Calculated properties

AuAsS2 (space group Cm)
functional: DFT (LDA)
remark: doubtful: it relaxed to a cell whose proportions differ from the given one's by over 8%
average vF: 3.540 10⁵ m/s

FePtCu2 (space group P4mm), on the lattice of FeNiCu2
functional: DFT-PBEsol
magnetic moment: 0.64 μB per atom

L12 SnPd3
functional: DFT (r2SCAN)
average volume per atom: 16.0 Å3/atom
measured: volume 15.71 Å³/atom (diffraction)

Zn3CaSr2Ba6 (space group Cmm2)
functional: WC
remark: doubtful: it includes the strain energy of another functional's geometry
formation energy per atom: -0.05 eV/atom

Ga5InP5As (space group P3m1)
functional: DFT (r2SCAN)
electron effective mass: 0.20 m_0

Sc2MgGeO6 (space group R3), at the lattice parameters of MgSc2SnO6
functional: r²SCAN+D3(BJ)-ATM
one-third of the trace of the high-frequency dielectric tensor: 4.031
mean long-wavelength refractive index: 2.008
birefringence n∥ − n⊥ relative to the optic axis: -0.039

Co2RuV (space group P4/mmm)
functional: DFT (r2SCAN)
formation energy per atom: -0.04 eV/atom

2H-NbS2, uniaxial [11-20] strain of +1%
functional: DFT (LDA)
lowest q = 0 optical phonon frequency ν_opt (minus sign if imaginary): 41.61 cm⁻¹

HfBaSb2O8 (space group P-3m1)
functional: PBEsol+D3(BJ)
electron effective mass: 0.42 m_0

In2CuAuSe4 (space group I-4)
functional: hybrid DFT (HSE06)
formation energy per atom: -0.50 eV/atom

BeCu2Br2Cl2 (space group Fmm2)
functional: PET-OMat-S+D3(BJ) (machine-learned potential)
bulk modulus K: 34 GPa

KNaSe6At2 (space group R3)
functional: DFT-PBEsol
elastic modulus C44: 1.71 GPa

In3Al2P4As (space group Imm2)
functional: PET-OMAD-S (machine-learned potential)
bulk modulus K: 69 GPa

RhAsTe (space group P213)
functional: PET-OMAD-S (machine-learned potential)
bulk modulus K: 123 GPa

CsLiSnF6 (space group P312)
functional: SevenNet-0 (machine-learned potential)
formation energy per atom: -2.73 eV/atom

SrLaSi4 (space group I-4m2)
functional: HISS
calculated electronic band gap: 0.00 eV